DFT results

MACE-MPA-0 (machine-learned potential) run on TaWC (C2/m) finished: E_form = -0.4 eV per atom
vdW-DF-cx run on TaMoN2 (Imm2) finished: E_form = -1.0 eV per atom
PBEsol run on Sr5Si3 (I4/mcm) (remark: doubtful: it includes the strain energy of another functional's geometry) finished: E_form = -0.4 eV per atom; vs experiment: formation enthalpy -350 kJ/mol (powder, 298 K, Knudsen effusion mass spectrometry and weight loss)
PBE run on Pb2CGe (Cm, No. 8) (remark: doubtful: it includes the strain energy of another functional's geometry) finished: E_form = 1.0 eV per atom